- AlBN2, Ge_{B} defect in a sheet, 1-in-8 replacement: hybrid DFT (HSE06) ionization energy 3.96 eV
- As4Ga5P (space group R3m, #160): MACE-MPA-0 (machine-learned potential) (remark: without LO-TO splitting) highest optical phonon frequency at Γ 345 cm⁻¹
- InAs (space group I-4m2), Si substituting for As, under -3% of biaxial strain in the (001) plane, 1 in 16: DFT-PBEsol a-axis lattice constant 4.175 Å, unit-cell edge length c 6.276 Å, mean dopant-site bond length (CN = 4) 2.541 Å, relative variation of the volume per atom -0.227 %
- CdHg4S5(100) surface (space group Imm2, #44), slab thickness = 8.3 Å: DFT-PBEsol electron affinity 4.76 eV
- Sn2SSe (space group Pmc21), sheet, 3 layers: HSE06@PBE (remark: doubtful) ionization energy 4.74 eV
- BaTiO3 (barium titanium oxide) (space group Amm2, #38), neutral O_{i} defect, 30 atoms per supercell: DFT (r2SCAN) calculated width of the largest electronic gap close to EF 2.635 eV, calculated ε(lowest unoccupied) − ε(highest occupied) 2.635 eV [experiment: undoped BaTiO3 (P4mm): band gap = 3.1 eV (powder, diffuse reflectance)]
- AlS2Tl (space group P6_3/mmc, #194), In_{Al} defect, 1-in-8 replacement: PET-OMat-S (machine-learned potential) ΔE_sub 1.40 eV
- AuCu3-type In3Sc(111) surface (space group Pm-3m, #221), slab thickness = 5.1 Å: WC workfunction 3.57 eV